DFT results

| Compound | Space group | System | Functional | Remark | Result | expt. |
|---|---|---|---|---|---|---|
| NiSeO3 | No. 62 | - | DFT (PBEsol) | not the ground state | largest atomic spin magnetic moment 1.580 μ_B | ordered moment 2.11 μB (for Ni, 2.3 K, neutron powder diffraction) |
| VMnCoS4 | No. 8 | parallel spin configuration | HSEsol | - | largest atomic spin magnetic moment 3.118 μ_B | - |
| LiGdS2 | No. 166 | fixed GdInS2 cell | DFT-LDA | - | largest atomic spin magnetic moment 6.912 μ_B | - |
| Co8MoNb2Ta | No. 156 | 10 GPa | DFT (PBEsol) | doubtful | largest atomic spin magnetic moment 0.134 μ_B | - |
| Al2Ni3Cr | No. 65 | moments aligned ↑↑↓ | OFR2 | - | largest atomic spin magnetic moment 2.773 μ_B | - |
| MnLi2Cl4 | No. 121 | parallel spin configuration | PBEsol+U | - | largest atomic spin magnetic moment 4.266 μ_B | - |
| AuMnSc2C | No. 123 | - | HSE03 | not the ground state; doubtful | largest atomic spin magnetic moment 3.235 μ_B | - |
| GaFeInF6 | No. 5 | spiral magnetic structure, 90° turn angle | HSE06 hybrid DFT | - | largest atomic spin magnetic moment 3.493 μ_B; ΔE vs. the FM-start solution -0.054 meV per Fe atom | - |
| Mn2CuSe4 | No. 227 | two-up, two-down spin sequence | OFR2 | - | largest atomic spin magnetic moment 3.066 μ_B; energy difference ΔE with respect to the FM-initialised solution 3.964 meV per Mn atom | - |
| RaMoF6 | R-3m | -1% biaxial strain in the (11-20) plane | DFT (PBEsol) | - | largest atomic spin magnetic moment 1.669 μ_B; E_strain 1.173 meV per atom; ⟨σ_∥⟩ (tension positive) -0.952 GPa | - |
| FeSc3O6 | No. 36 | magnetic moments reversed on every other (001) plane | Hartree-Fock | - | largest atomic spin magnetic moment 4.556 μ_B | - |
| Fe2Eu3C6 | No. 176 | - | PBE+U | - | largest atomic spin magnetic moment 6.690 μ_B | - |
| Mn2C | Pnnm | spins up-up-down-down | OFR2 | doubtful: the result may owe much to the strain of another method's geometry | largest atomic spin magnetic moment 1.174 μ_B | - |
| cubic CoLaO3 | - | - | HLE17 | doubtful | largest atomic spin magnetic moment 1.595 μ_B | - |
| Ta2NiF12 | No. 2 | - | r2SCAN+rVV10 | - | largest atomic spin magnetic moment 1.775 μ_B | - |
| RbCrSe2O8 | P-3 | spins up-up-down | r2SCAN meta-GGA | - | largest atomic spin magnetic moment 2.828 μ_B; E − E(FM start) -0.538 meV per Cr atom | - |
| MnN2Se2 | P-3m1 | +3% biaxial strain in the (0001) plane, other dimensions held | HSE06 hybrid DFT | - | largest atomic spin magnetic moment 3.768 μ_B | - |
| NiK4O4 | No. 12 | magnetic moments reversed on every other (110) plane | HSE06 hybrid DFT | - | largest atomic spin magnetic moment 1.020 μ_B | - |
| wolframite-type MoNiO4 | No. 13 | - | PBEsol+U | - | largest atomic spin magnetic moment 1.778 μ_B | MoNiO4 (C2/m): ordered moment 1.62 μB (for Ni, 1.5 K, neutron powder diffraction) |
| MnKF3 | No. 140 | -1.5% axial strain in the [001] direction | r2SCAN meta-GGA | not the ground state | largest atomic spin magnetic moment 4.230 μ_B | MnKF3 (Pnma): ordered moment 4.8 μB (for Mn, give or take 0.2, at 10 K, by neutron diffraction, on a powder) |
| AgFeSnSe4 | Imma | -1% biaxial strain in the (001) plane | HSE06 hybrid DFT | - | largest atomic spin magnetic moment 1.347 μ_B | - |
| MgHgMn2Te4 | R3m | - | HLE17 | not the ground state | largest atomic spin magnetic moment 4.536 μ_B | - |
| AlVNb2O8 | Cm | spins alternating (010) planes | DFT (PBEsol) | - | largest atomic spin magnetic moment 1.645 μ_B; total energy referenced to the ferromagnetically initialised calculation 7.21 meV per V atom | - |
| BaMn2As2 | I4/mmm | +2% biaxial strain in the (100) plane, other dimensions held | DFT (PBEsol) | - | largest atomic spin magnetic moment 3.309 μ_B; E_strain 6.335 meV per atom; ⟨σ_∥⟩ (tension positive) 2.441 GPa | unstrained BaMn2As2 (tetragonal ThCr2Si2-type, I4/mmm): ordered moment 3.88 μB (for Mn, 10 K, neutron powder diffraction) |